Q: What does MACE-MPA-0 (machine-learned potential) give for N$_{5}$TaTi$_{2}$W$_{2}$ [P3m1, trigonal]?
A: The volume is 10.0 Å³ per atom.

Q: What does DFT-r2SCAN give for Ba3GaN3 [P63/m]?
A: The volume is 22.9 Å³ per atom.

Q: What does SevenNet-0 (machine-learned potential) give for Cu$_{2}$KNbS$_{4}$ [Ama2, orthorhombic]?
A: The volume is 24.2 Å³ per atom.

Task: estimate the PET-OMat-S+D3(BJ) (machine-learned potential) result for Al$_{4}$InSb$_{5}$ [Cm, monoclinic].
Answer: volume 30.2 Å³ per atom

Q: What does rev-vdW-DF2 give for InTa$_{3}$ [P4/mmm, tetragonal] (-1.2% biaxial strain in the (100) plane)?
A: The volume is 18.6 Å³ per atom.

Q: What does WC give for Cl$_{6}$CsIn$_{2}$K [R3, rhombohedral]?
A: The volume is 31.6 Å³ per atom.

In experiments on unstrained CaTe (Fm-3m), the volume is 31.93 Å³/atom (diffraction).
Q: What does PBEsol+D3(BJ) give for rock-salt CaTe [Fm-3m] (-3.6% biaxial strain in the (001) plane)?
A: The volume is 27.8 Å³ per atom.

Task: estimate the DFT-HSE06 result for As$_{2}$La$_{6}$PSb$_{3}$ [C2/m, monoclinic].
Answer: volume 31.7 Å³ per atom

Task: estimate the DFT-r2SCAN result for GeSeSnTe [R3m, rhombohedral] (at 1.5 GPa).
Answer: volume 27.0 Å³ per atom

Task: estimate the HSE06+D3(BJ) result for BiGaS$_{6}$Sb$_{2}$ [R3m, rhombohedral].
Answer: volume 22.1 Å³ per atom

Q: What does MS1 give for C$_{4}$Nb$_{2}$SiTi [P3m1, trigonal]?
A: The volume is 13.0 Å³ per atom.

Q: What does PET-OMat-S (machine-learned potential) give for Al$_{4}$AsP$_{3}$ [I$\bar{4}$2m, tetragonal]?
A: The volume is 21.5 Å³ per atom.